First-principles data

## hexagonal carbon dioxide (CO₂) [P6₂22]
GW (G0W0 from PBE) results
calculated band gap: 9.08 eV

## trigonal InAl₂NP₂(112̄0) slab [P3m1], 5.6 Å thick film
HSEsol results
electron affinity: 4.32 eV

## Sc5InN6 [Cmmm], (010) surface, 20.5 Å film
vdW-DF-cx results
remark: doubtful: it includes the strain energy of another functional's geometry
surface energy: 1.58 J/m²

## monoclinic In₄AlGaN₆ [Cm]
optB86b-vdW results
remark: doubtful: the gap is so narrow that the bands may be inverted
electron effective mass: 0.06 electron masses

## rhombohedral Ni₃Sn₂S₂ [R3̄m]
PBE results
volume: 16.9 Å³ per atom
experiment: volume = 16.19 Å³/atom (diffraction)

## cubic metallic lithium (Li) [Im3̄m], substitutional Hf dopant, sublattice concentration 1/54
PW91 results
substitution energy: 2.13 eV

## rhombohedral ordered Mg₀.₅Zn₀.₅SnO₃ [R3]
MACE-MPA-0 (machine-learned potential) results
elastic constant C44: 43.10 GPa
Poisson's ratio (Hill average): 0.326
longitudinal speed of sound in a polycrystal: 6.132 km/s
transverse speed of sound in a polycrystal: 3.114 km/s
elastic Debye temperature: 456.4 K

## jacutingaite (Pt₂HgSe₃), neutral Hg vacancy, 36-atom supercell
LDA results
mean outward shift of the defect site's first shell of neighbours: 0.025 Å
largest shift of a host atom: 0.047 Å

## Nb, (001) film, about 12 Å thick, with Ti for the outermost Nb
PBE results
density of states within about 0.2 eV of the Fermi level: 1.310 states/eV per atom

## tetragonal AuCu₂AsSe₄ [P4̄2m]
PBE+D4 results
formation energy: 0.02 eV per atom

## rhombohedral VSiC₂(112̄0) slab [R3m], 4.6 Å thick film
PBE results
density of states within about 0.2 eV of the Fermi level: 0.400 states/eV per atom

## tetragonal ordered PbS₀.₂₅Se₀.₇₅ [P4/mmm], neutral Se-on-S antisite defect, supercell size: 32 atoms, reference: pure elements
MACE-MPA-0 (machine-learned potential) results
formation energy: -0.10 eV

## rhombohedral ordered Mg₀.₅Cd₀.₅S₀.₅Se₀.₅ [R3m], As incorporated on the S sublattice, sublattice concentration 1/7
vdW-DF-C09 results
remark: doubtful: it includes the strain energy of another functional's geometry
substitution energy: 2.89 eV

## monoclinic LaYNb₂O₈ [P2]
MACE-MPA-0 (machine-learned potential) results
bulk modulus: 136 GPa

## trigonal CrPtSe₄ [P3̄m1], Br incorporated on the Se sublattice (next to 3 Cr), sublattice concentration 1/16
rev-vdW-DF2 results
lattice constant a: 3.695 Å
lattice constant c: 10.56 Å
mean distance from the doped site to its 3 nearest neighbours: 2.611 Å
change in volume per atom: 1.494 %

## tetragonal InBSb₂ [P4̄m2], Sn incorporated on the In sublattice, sublattice concentration 1/8
revTPSS results
density of states within about 0.4 eV of the Fermi level: 0.199 states/eV per atom

## trigonal ScAl₃O₆ [P3̄m1]
PBEsol results
calculated smallest direct gap: 3.991 eV

## GeSi2N4 [Pm], neutral N vacancy (site 3 of 8), 28-atom cell, from the pure elements
MACE-MPA-0 (machine-learned potential) results
formation energy: 4.74 eV

## rhombohedral PbSi₄C₅ [R3m], N incorporated on the C sublattice (site 3 of 5), sublattice concentration 1/15
PBE results
remark: doubtful
net spin moment of the cell: 0.231 μB
largest spin moment on one atom: 0.029 μB

## monoclinic ordered MoSi₀.₅Ge₀.₅ [P2₁]
PET-OMat-S (machine-learned potential) results
volume: 15.0 Å³ per atom

## orthorhombic TiGeSi(010) slab [Fdd2], 6.5 Å thick film
rev-vdW-DF2 results
density of states within about 0.2 eV of the Fermi level: 0.992 states/eV per atom

## rhombohedral Li₂NbAsO₆ [R3], W incorporated on the Nb sublattice, sublattice concentration 1/4
PBEsol results
remark: doubtful: the moment doesn't fit the electron count, so bands are partly filled on this k-mesh
net spin moment of the cell: 0.779 μB
largest spin moment on one atom: 0.319 μB

## ZrSnS2Se2 [Pm], I substituting for Se (next to 2 Sn and 1 Zr), 1 in 8
PBE results
remark: doubtful: it includes the strain energy of another functional's geometry
substitution energy: -0.55 eV

## ZrPtSi2 [Pmn21]
rev-vdW-DF2 results
density of states within about 0.2 eV of the Fermi level: 0.282 states/eV per atom

## B2 PdCu [Pm-3m]
r2SCAN results
remark: doubtful
density of states within about 0.2 eV of the Fermi level: 0.587 states/eV per atom

## rhombohedral Ga₅AlAs₆ [R3], O incorporated on the As sublattice (site 4 of 4), sublattice concentration 1/12
PBEsol results
lattice constant a: 6.882 Å
lattice constant c: 19.35 Å
mean distance from the doped site to its 4 nearest neighbours: 2.204 Å
change in volume per atom: -3.530 %

## NiSi2 [Fm-3m], As substituting for Si, 1 in 16
WC results
density of states within about 0.4 eV of the Fermi level: 0.292 states/eV per atom

## cubic Laves phase HfV₂
PBEsol results
remark: doubtful
density of states within about 0.4 eV of the Fermi level: 1.790 states/eV per atom

## trigonal ordered In₀.₅Ga₀.₅P₀.₅As₀.₅(112̄0) slab [P3m1], 6.1 Å thick film
PBE results
ionization energy: 5.28 eV

## wurtzite InSb [P63mc], (11-20) surface, 9.2 Å film
rev-vdW-DF2 results
calculated smallest direct gap: 0.930 eV
experiment: bulk InSb (F-43m): band gap = 0.17 eV (298 K)

## orthorhombic LaScAl₂O₆(100) slab [Imm2], 5.3 Å thick film
LDA results
remark: doubtful: the cells may differ in a second way, such as a distortion that only some of them made, so their differences needn't come from the stated change
electron affinity: 2.15 eV

## rhombohedral ordered Sc₀.₆In₀.₄N [R3̄m], Si incorporated on the In sublattice, sublattice concentration 1/6
optB88-vdW results
remark: doubtful: it includes the strain energy of another functional's geometry
substitution energy: -0.24 eV